IrZnGa2 (P42/mnm) was studied in DFT-PBE, where its formation energy from the elements equals -0.38 eV per atom.
CoO(OH) (Cmc2₁, orthorhombic) (spin polarisation off) was studied in r2SCAN+U, where its formation energy from the elements equals -1.16 eV per atom.
Within DFT (r2SCAN), AcTiO₃ (Pm3̄m, cubic) is found to have a formation energy from the elements of -3.50 eV per atom.
Within r2SCAN+U, KCrF6 (R-3) is found to have a formation energy from the elements of -2.61 eV per atom.
Within DFT-PBE, GdNiAs (P6₃/mmc, hexagonal) is found to have a formation energy from the elements of -1.06 eV per atom.
Within r2SCAN+D4, demicheleite-(Cl) (BiSCl) (Pnma, orthorhombic) is found to have a formation energy from the elements of -0.82 eV per atom. Experiment gives it a formation enthalpy of -208 kJ/mol (give or take 0.023, at 298 K, from decomposition pressures).
Pb₂Fe₄Cr₂O₁₁ (R3, rhombohedral) was studied in r2SCAN+U, where its formation energy from the elements equals -1.73 eV per atom.
Within DFT (r2SCAN), NaCuFe₂S₄ (Pc, monoclinic) is found to have a formation energy from the elements of -0.68 eV per atom.
Within DFT-PBE, SrHgGe (P6₃mc, hexagonal) is found to have a formation energy from the elements of -0.51 eV per atom.
Within DFT (r2SCAN), KTiTaO₅ (P2₁/m, monoclinic) is found to have a formation energy from the elements of -3.05 eV per atom.
Within DFT (r2SCAN), Lu₃PdAl₅ (P6̄2m, hexagonal) is found to have a formation energy from the elements of -0.69 eV per atom.
La₂MnO₄ (I4/mmm, tetragonal) was studied in r2SCAN+U, where its formation energy from the elements equals -3.15 eV per atom.